Computed values

With DFT-PBE, we obtain for Ni3GeS4O (P-6m2) a mass density of 4.664 g/cm³, an avg. NN distance r_NN of 2.200 angstrom, a cell parameter a of 6.790 angstrom, a c-axis lattice parameter of 3.503 angstrom and a ⟨d⟩ from the Ni site to its 5 NNs of 2.373 angstrom. With GFN1-xTB (tight binding), we obtain for ordered Sn₀.₂₅Si₀.₂₅Ge₀.₅ (P-4m2, tetragonal) (+1.5% (100) biaxial strain) an E_strain of 4.241 meV/atom and a mean biaxial stress (tension positive) of 1.744 GPa. With hybrid DFT (HSE06), we obtain for Li2HfMoO6 (R3) (+1.6% biaxial strain in the (0001) plane) a computed lowest direct bandgap of 4.622 eV. Calculations on K₂PdCl₄ (P4/mmm, tetragonal) (+1.5% (001) biaxial strain) with PET-OMAD-S+D3(BJ) (machine-learned potential) (remark: without LO-TO splitting) yield a highest optical phonon frequency at Γ of 333 cm⁻¹. As measured, unstrained K2PdCl4 (P4/mmm) has a highest zone-centre phonon of 332 cm⁻¹ (powder, far-infrared spectrum). Calculations on cubic K₂SiF₆ (uniaxial strain ε = -1.5% along [111]) with DFT (r2SCAN) yield a computed electronic band gap of 8.63 eV. Measurements on unstrained K2SiF6 (Fm-3m) find an optical gap of 9.6 eV (powder, 7.3 K, exciton peak in synchrotron VUV luminescence excitation spectrum). With DFT-PBE, we obtain for BiSbO4 (P-4m2) an average volume per atom of 13.3 A^3/atom. Experiment gives BiSbO4 (C2/c) a volume of 12.86 Å³/atom (293 K, diffraction). With SevenNet-l3i5 (machine-learned potential), we obtain for ordered Sn₀.₅Si₀.₅C (P3m1, trigonal) (ordered, space group P3m1, 12% unlike pairs) an average volume per atom of 13.3 A^3/atom. Calculations on mixed-valence perovskite CsAuBr₃ with DFT (r2SCAN) yield a mass density of 5.414 g/cm³, an avg. NN distance r_NN of 2.762 angstrom, a cell parameter a of 7.802 angstrom, a c-axis lattice parameter of 11.48 angstrom and an average distance from the Br site to its first coordination shell of 2.474 angstrom. Experiment gives it a = 7.759, c = 11.308 Å (tetragonal distorted perovskite, powder X-ray diffraction). With DFT-PBE, we obtain for BaHfInSi₂ (Cmmm, orthorhombic) a cell parameter a of 10.94 angstrom, a b lattice parameter of 11.50 angstrom, a c-axis lattice parameter of 3.897 angstrom, a mass density of 6.594 g/cm³ and an avg. NN distance r_NN of 2.778 angstrom. Calculations on Ga2Al4N3Sb3 (P3m1) (at 1 GPa) with rVV10 yield an average volume per atom of 18.2 A^3/atom. Calculations on ordered Sn₀.₅Si₀.₅O₂ (Cmmm, orthorhombic) (+1.2% (010) biaxial strain) with MACE-MPA-0 (machine-learned potential) yield a lowest optical phonon frequency at Γ (imaginary shown as negative) of 160.5 cm⁻¹. Calculations on ordered Ba₀.₈Ca₀.₂O (I4/mmm, tetragonal) with MS2 (remark: doubtful: it includes the strain energy of another functional's geometry) yield a formation energy from the elements of -2.64 eV atom⁻¹. Calculations on TiNb₂TaC₄ (P2/m, monoclinic) (-0.8% (010) biaxial strain) with DFT (r2SCAN) yield a cell parameter a of 5.392 angstrom, a b lattice parameter of 3.158 angstrom, a c-axis lattice parameter of 5.401 angstrom, a mass density of 8.855 g/cm³, an avg. NN distance r_NN of 2.194 angstrom and a shortest bond length from Ta to its first coordination sphere of 2.194 angstrom. With PW91+SOC, we obtain for AuCu₂ (P-3m1, trigonal) (uniaxial strain ε = -1% along [0001]) a mean density of states in a window of roughly ±0.2 eV centred on E_F of 0.288 states/eV per atom and an average v_F of 10.46 10⁵ m/s. With DFT-PBE, we obtain for a free-standing 2D crystal of PtSnS₄ an avg. NN distance r_NN of 2.437 angstrom, a thickness excluding van der Waals radii of 2.810 angstrom, a cell parameter a of 3.638 angstrom, a b lattice parameter of 6.286 angstrom and a ⟨d⟩ from the Pt site to its 6 NNs of 2.410 angstrom. With DFT-PBE, we obtain for L12 ScAl₃ (+1.5% (001) biaxial strain) a mean density of states in a window of roughly ±0.2 eV centred on E_F of 0.347 states/eV per atom, an average v_F of 6.865 10⁵ m/s, an E_strain of 4.334 meV/atom and a mean biaxial stress (tension positive) of 2.714 GPa. With rev-vdW-DF2, we obtain for WMoTe4 (C2/m) (+1.6% uniaxial strain along [001], other dimensions held) an avg. NN distance r_NN of 2.737 angstrom, a shortest bond length from Mo to its first coordination sphere of 2.734 angstrom and a maximum first-shell bond length around molybdenum of 2.747 angstrom. With HSE06@PBE, we obtain for BaPbO₂ (P4/mmm, tetragonal) a computed lowest direct bandgap of 1.407 eV. Calculations on ZrN (P6₃/mmc, hexagonal) (-0.5% (0001) biaxial strain) with DFT-PBE (remark: doubtful) yield an average v_F of 4.617 10⁵ m/s. With PET-OMAD-S (machine-learned potential), we obtain for ZrVSi2 (Pmn21) (+1.8% shear strain between [001] and [010]) an E_strain of 1.900 meV/atom and a tangential stress of 2.226 GPa. Calculations on a free-standing 2D crystal of VSnS₂Se₂ with rSCAN (remark: doubtful: it includes the strain energy of another functional's geometry) yield a formation energy from the elements of -0.57 eV atom⁻¹. Calculations on cubic SrSnO3 (Pm-3m) with hybrid DFT (HSE06) yield a computed electronic band gap of 3.13 eV. As measured, SrSnO3 (orthorhombic perovskite, Pnma) has a band gap of 4.27 eV (indirect). Calculations on Zn4TeSe3 (R3m) with DFT-PBEsol yield an elastic constant C13 of 35.65 GPa, an elastic constant C33 of 110.9 GPa and an elastic constant C44 of 23.64 GPa. Calculations on YAlO3 (Imma) (+1% biaxial strain in the (001) plane) with DFT-PBE (remark: doubtful) yield an orientationally averaged effective hole mass (harmonic average) of 1.054 m₀.